[r2SCAN+D3(BJ)-ATM] ScLaI2Br2 in Pm, monoclinic: volume = 34.0 Å³/atom
[r²SCAN] titanium manganese selenide (Ti4MnSe8) in F-43m, cubic: volume = 22.7 Å³/atom
[PET-OMAD-S (machine-learned potential)] potassium copper silicide (KCuSi2) in P4/mmm, tetragonal: volume = 38.3 Å³/atom
[HSE] Yb2O2Se in P-3m1: volume = 16.1 Å³/atom [measured: volume 16.41 Å³/atom (diffraction)]
[PET-MAD-S 1.6 (machine-learned potential)] tellurium in Pm-3m, cubic: volume = 32.5 Å³/atom [measured: Te (P3121): volume 34.00 Å³/atom (diffraction)]
[GGA-PBEsol] Zr-Pd-Au-Zn compound Zr3PdAu2Zn3 in P-62m, hexagonal: volume = 17.3 Å³/atom
[r²SCAN] Ti-Au-Zn compound Ti4AuZn in P4/mmm, tetragonal: volume = 16.5 Å³/atom
[r²SCAN] rubidium cadmium bismuth bromide (RbCdBiBr6) in P312, trigonal: volume = 38.8 Å³/atom
[PET-MAD-S 1.6 (machine-learned potential)] Rb2GeClBr3 in Immm: volume = 35.1 Å³/atom
[BLYP] SZO in Pmc2_1, orthorhombic: volume = 14.7 Å³/atom [measured: SrZrO3 (Pnma): volume 13.79 Å³/atom (diffraction)]
[PET-OMAD-S (machine-learned potential)] Mg8Sb3AsN2 in Amm2, orthorhombic: volume = 18.8 Å³/atom
[HSE] Yb2H2BrCl in P4mm, tetragonal: volume = 19.2 Å³/atom
[GGA-PBEsol] AuIr2LuY2Mg3 in Amm2, orthorhombic: volume = 20.3 Å³/atom
[GGA-PBEsol] hafnium titanium nitride (HfTi2N3) in C2/m, monoclinic: volume = 10.1 Å³/atom
[r2SCAN+rVV10] CoSeCl in C2/m, monoclinic: volume = 18.9 Å³/atom
[GGA-PBEsol] Fe2P-type Pd2Ge: volume = 14.7 Å³/atom
[GGA-PBEsol] strontium copper bismuth antimonide (Sr2Cu2BiSb) in C2/m, monoclinic: volume = 25.9 Å³/atom
[GGA-PBEsol] Li4Si2TeSe4S in Cm, monoclinic: volume = 23.0 Å³/atom
[r²SCAN] In3YLa2SeS5 in Cm, monoclinic: volume = 28.4 Å³/atom
[r²SCAN] Y2SiSe in R-3m, rhombohedral: volume = 24.9 Å³/atom
[r²SCAN] strontium gold tin selenide (SrAu2SnSe4) in I222, orthorhombic: volume = 28.8 Å³/atom
[r²SCAN] Ir4Ta2ScYSb2P2 in Pm, monoclinic: volume = 19.5 Å³/atom
[LDA] strontium lead tin oxide (Sr2PbSnO) in P4/mmm, tetragonal: volume = 24.8 Å³/atom
[r²SCAN] Hf-Co-Cu-Rh compound Hf4Co2CuRh in P4/mmm, tetragonal: volume = 16.4 Å³/atom